First-principles data

compound, space group, system, method, result, experiment
AlGe, "P3̄m1, no. 164", -, DFT (r2SCAN), density 3.45 g/cm³; energy above competing phases 283 meV/atom; cohesive energy 3.45 eV/atom; states at Fermi level 0.23 per eV per atom, -
Mg₂SbSe₃Br, "P3̄m1, no. 164", -, r²SCAN+rVV10, net magnetic moment 0.00 μB per atom, -
Sr₃BiO₅, "P1, no. 1", -, DFT (r2SCAN), volume 17.1 Å³ per atom, -
La₂Fe₃O₇, "P2₁, no. 4", -, DFT (r2SCAN), "gain of the lowest order found, collinear or not, over the try's own 45.6 meV per magnetic atom; gain of a non-collinear order with the crystal held 0.0 meV per magnetic atom; gain of a non-collinear order over the lowest collinear one 0.0 meV per magnetic atom; gain of a non-coplanar order over the lowest flat or collinear one 0.0 meV per magnetic atom; lead of the lowest order, collinear or not, over parallel spins 179 meV per magnetic atom; magnetisation with spins free to turn 0.00 T", -
Hf₅MnSb₂, "I4/mcm, no. 140", (100) facet, DFT (r2SCAN), surface energy 1.27 J/m², -
MgSb₂S₄, "Pbam, no. 55", (010) facet, r²SCAN+rVV10, surface energy 0.20 J/m², -
Ni9Ge, R-3m, -, DFT (r2SCAN), bulk modulus 215 GPa, -
Th₂IrH₃O₂, "I4mm, no. 107", -, r²SCAN+rVV10, net magnetic moment 0.00 μB per atom, -
RaBiO₃, "R3, no. 146", -, DFT (r2SCAN), formation energy -1.82 eV per atom, -
BiRu2O5, Pnma, -, r²SCAN+rVV10, largest atomic moment 0.74 μB; magnetisation 0.00 T; size of the spin polarisation at Fermi level 0.00 %; lead of parallel spins over the best other order -44 meV per magnetic atom, -
CuAgBi, "P6₃/mmc, no. 194", -, r²SCAN+rVV10, net magnetic moment 0.00 μB per atom, -
GaTi₄SbO₁₂, "Fdd2, no. 43", (310) facet, DFT (r2SCAN), surface energy 0.87 J/m², -
NaNbO₃, "R3c, no. 161", -, DFT (r2SCAN), volume 12.0 Å³ per atom, "volume = 11.93 Å³/atom (84 K, diffraction)"
Bi₂PdHfO₆, "P2₁/c, no. 14", -, DFT (r2SCAN), formation energy -1.89 eV per atom, -
VCuSi₂, "Pmma, no. 51", -, DFT (r2SCAN), net magnetic moment 0.00 μB per atom, -
Ga₂Sn₂O₅, "C2/m, no. 12", -, r²SCAN+rVV10, net magnetic moment 0.00 μB per atom, -